DFT results

CaMgSi$_{2}$O$_{6}$ [C2/c] by r²SCAN -> atomic volume 12.5 Å^3/atom [experimental value: volume 10.97 Å³/atom (diffraction)]
RhAs$_{2}$O$_{6}$ [C2/m] by r²SCAN -> atomic volume 10.3 Å^3/atom
Cu$_{3}$ZnCr$_{4}$O$_{12}$ [Im$\bar{3}$] by r²SCAN+U -> atomic volume 9.3 Å^3/atom
MnNi$_{2}$ [Cmcm] by r²SCAN -> atomic volume 11.6 Å^3/atom
Ca$_{2}$MgRh$_{4}$As$_{3}$ [P$\bar{4}$m2] by r²SCAN -> atomic volume 17.8 Å^3/atom
MgIr$_{2}$In [Fm$\bar{3}$m] by r²SCAN -> atomic volume 15.7 Å^3/atom
PdF$_{2}$ [Pbca] by r²SCAN -> atomic volume 13.9 Å^3/atom [experimental value: PdF2 (P42/mnm): volume 13.87 Å³/atom (diffraction)]
Mg$_{4}$Ir$_{7}$P$_{6}$ [Im$\bar{3}$m] by r²SCAN -> atomic volume 14.4 Å^3/atom
RbAlBr$_{6}$ [P1] by r²SCAN+rVV10 -> atomic volume 34.5 Å^3/atom
HgAs$_{2}$S$_{4}$ [C2/m] by r²SCAN+rVV10 -> atomic volume 22.5 Å^3/atom
ZrTi$_{4}$In$_{3}$ [P4/mmm] by r²SCAN -> atomic volume 19.6 Å^3/atom
Zn$_{4}$CrSe$_{5}$ [Cm] by r²SCAN -> atomic volume 23.1 Å^3/atom
Ti$_{3}$Au$_{2}$Ga$_{3}$ [Immm] by r²SCAN -> atomic volume 16.2 Å^3/atom
Nb$_{6}$InGa [R$\bar{3}$] by r²SCAN -> atomic volume 17.9 Å^3/atom
Na$_{4}$Rh$_{3}$IrS$_{8}$ [R$\bar{3}$m] by r²SCAN -> atomic volume 17.7 Å^3/atom
KAg$_{5}$F$_{8}$ [P1] by r²SCAN -> atomic volume 15.2 Å^3/atom
Zr$_{2}$Pd$_{3}$Ag [P4mm] by r²SCAN -> atomic volume 17.6 Å^3/atom
C14H12N4O3 [P-1] by r²SCAN+rVV10 -> atomic volume 9.1 Å^3/atom
Ti$_{5}$Sn$_{4}$ [P6$_{3}$/mcm] by r²SCAN -> atomic volume 19.0 Å^3/atom
Sc$_{7}$InS$_{5}$ [Cmcm] by r²SCAN -> atomic volume 19.2 Å^3/atom
Li$_{2}$MgMnBr$_{6}$ [R3] by r²SCAN+U -> atomic volume 24.4 Å^3/atom
Y$_{3}$In$_{3}$HfSe$_{8}$ [R$\bar{3}$m] by r²SCAN+rVV10 -> atomic volume 28.8 Å^3/atom
SrY$_{2}$TiN$_{4}$ [Cmcm] by r²SCAN -> atomic volume 15.3 Å^3/atom
CaIn$_{5}$Bi$_{2}$ [Pbam] by r²SCAN+rVV10 -> atomic volume 27.7 Å^3/atom